When ScRh<sub>6</sub>AsP<sub>3</sub> [P-6] is calculated with SCAN (remark: doubtful: it includes the strain energy of another functional's geometry), the heat of formation is -0.90 eV/atom. We ran GGA-PBE on NiAu<sub>2</sub>InSn [P3m1] (external pressure of 3 GPa) and found that its relative change in volume ΔV/V<sub>0</sub> is -3.506 %. We ran WC on Ta<sub>2</sub>VTiSi<sub>4</sub> [Pmm2] (+6.75% [010]/[001] shear strain) and found that its near-Fermi-level density of states (DOS, window half-width ≈ 0.2 eV) is 0.491 states/eV per atom. When In5Al3N4P4 [P3m1] (+2% biaxial strain in the (0001) plane) is calculated with GGA-PBE, the total energy per atom referenced to zero strain is 7.140 meV atom⁻¹ and the average of the two in-plane principal stresses (tension taken as positive) is 3.026 GPa. We ran vdW-DF-C09 on Rb<sub>2</sub>SnF<sub>6</sub> [P-3m1] (remark: doubtful: it includes the strain energy of another functional's geometry) and found that its heat of formation is -2.92 eV/atom. We ran GFN1-xTB (tight binding) on Ga<sub>4</sub>Al<sub>3</sub>As<sub>7</sub> [Cm] (biaxially strained by -1.2% in the (100) plane) and found that its total energy per atom referenced to zero strain is 2.467 meV atom⁻¹ and its average of the two in-plane principal stresses (tension taken as positive) is -1.468 GPa. We ran SevenNet-l3i5+D3(BJ) (machine-learned potential) on InGa<sub>3</sub>O<sub>6</sub> [R3] and found that its mean atomic volume is 10.6 Å³ per atom. When Mg<sub>3</sub>Hg<sub>3</sub>As<sub>2</sub>P [P-6] is calculated with r2SCAN meta-GGA (remark: doubtful), the near-Fermi-level density of states (DOS, window half-width ≈ 0.2 eV) is 0.251 states/eV per atom. When wurtzite MgO [P63mc] (+1.5% shear strain between [11-20] and [1-100]) is calculated with GW (G0W0 from PBEsol), the calculated band gap is 5.69 eV. In the lab, unstrained MgO (rocksalt, Fm-3m) shows a band gap of 7.77 eV (300 K). When Nb<sub>2</sub>Se<sub>3</sub>Te [P3m1] is calculated with GGA-PBE, the near-Fermi-level density of states (DOS, window half-width ≈ 0.2 eV) is 0.873 states/eV per atom. When Ge<sub>5</sub>Si<sub>9</sub> [Cm] is calculated with GFN1-xTB (tight binding), the mean atomic volume is 22.8 Å³ per atom. When Hf2Ti3CN4 [C2/m] (+2% biaxial strain in the (100) plane) is calculated with PET-OMat-S (machine-learned potential), the total energy per atom referenced to zero strain is 14.19 meV atom⁻¹ and the average of the two in-plane principal stresses (tension taken as positive) is 10.24 GPa. When LaNbO<sub>4</sub> [I4<sub>1</sub>/a] (biaxially strained by -1% in the (001) plane) is calculated with GGA-PBEsol (remark: doubtful), the hole effective mass (harmonic mean over directions) is 2.041 m0. We ran GGA-PBE on Mg2GeSnO6 [R3] and found that its hole effective mass (harmonic mean over directions) is 1.927 m0. When Pb<sub>4</sub>SSe<sub>2</sub>Te [C2/m] is calculated with GGA-PBEsol (remark: doubtful), the hole effective mass (harmonic mean over directions) is 0.110 m0. When Cd<sub>2</sub>SSe [Pmn2<sub>1</sub>] is calculated with MACE-MPA-0 (machine-learned potential), the mean atomic volume is 28.2 Å³ per atom. We ran r2SCAN meta-GGA on Ge<sub>2</sub>Sn<sub>3</sub>SiN<sub>8</sub> [Pm] and found that its mean atomic volume is 14.1 Å³ per atom. We ran GGA-PBE on NbZrP [Pnma] and found that its mean atomic volume is 17.5 Å³ per atom. Measurements on it find a volume of 17.08 Å³/atom (diffraction). When monoclinic HfTiCo₃GeSi₃ [Pm, no. 6] (under +4.5% shear between [010] and [001]) is calculated with MACE-MPA-0 (machine-learned potential) (remark: doubtful: it relaxed to a cell whose proportions differ from the given one's by over 8%), the total energy per atom referenced to zero strain is 5.807 meV atom⁻¹ and the shear component of the stress tensor is 3.011 GPa. When an atomically thin sheet of TaWMoS<sub>6</sub> is calculated with r2SCAN meta-GGA, the work function φ is 5.91 eV. We ran PBE0 on Sr<sub>2</sub>BiTaO<sub>6</sub> [Pmm2] (fixed Ca<sub>2</sub>BiTaO<sub>6</sub> cell) and found that its calculated band gap is 3.23 eV. When tetragonal HfO<sub>2</sub> is calculated with HSE06@PBE, the calculated band gap is 6.48 eV. In experiments on HfO2 (phase not stated), the band gap is 5.6 eV. When GaAl<sub>2</sub>P<sub>3</sub> [I-4m2] (fixed GaAl<sub>2</sub>As<sub>3</sub> cell) is calculated with GGA-PBEsol, the elastic stiffness constant C<sub>13</sub> is 28.03 GPa, the elastic stiffness constant C<sub>33</sub> is 94.07 GPa, the elastic stiffness constant C<sub>44</sub> is 53.30 GPa, the Poisson's ratio from the Hill-averaged bulk and shear moduli is 0.159, the longitudinal sound speed in the polycrystalline material is 6.449 km/s and the transverse sound velocity v<sub>t</sub> of the polycrystalline aggregate is 4.105 km/s. When TbFe5Al7 [Imm2] is calculated with GGA-PBE, the lattice constant a is 5.014 Å, the b is 8.664 Å and the c-axis length is 8.656 Å. We ran SevenNet-0 (machine-learned potential) on TiNbGeSi<sub>3</sub> [C2] (ε_[100] = +0.5%, uniaxial) and found that its mean atomic volume is 15.0 Å³ per atom. When rock salt LaSb (biaxially strained by +1% in the (001) plane) is calculated with revPBE+D3(BJ)-ATM, the mean atomic volume is 34.2 Å³ per atom. As measured, unstrained LaSb (Fm-3m) has a volume of 34.35 Å³/atom (diffraction). We ran r2SCAN meta-GGA on TiCu [P6<sub>3</sub>/mmc] (remark: doubtful) and found that its heat of formation is 0.31 eV/atom. As measured, TiCu (P4/nmm) has a formation enthalpy of -22.25 kJ/mol (calorimetry). When Hf<sub>3</sub>WO<sub>8</sub> [P-4m2] is calculated with PET-OMat-S (machine-learned potential), the mean atomic volume is 11.0 Å³ per atom. When WC-type TaN is calculated with PBEsol+SOC, the mean atomic volume is 10.7 Å³ per atom. In the lab, it shows a volume of 10.78 Å³/atom (diffraction). When NiAgIn [P3m1] is calculated with SevenNet-0 (machine-learned potential), the heat of formation is 0.01 eV/atom. We ran GGA-PBE on kesterite Cu<sub>2</sub>ZnSnSe<sub>4</sub> (biaxially strained by -1% in the (001) plane) and found that its calculated band gap is 0.00 eV. When unstrained Cu2ZnSnSe4 (I-4) is measured, the band gap is 1.0 eV. We ran PET-OMAD-S+D3(BJ) (machine-learned potential) on Al<sub>4</sub>Te<sub>2</sub>SeS [P3m1] (fixed Ga<sub>4</sub>Te<sub>2</sub>SeS cell) (remark: without LO-TO splitting) and found that its maximum zone-center phonon frequency (no LO-TO splitting) is 458 cm⁻¹.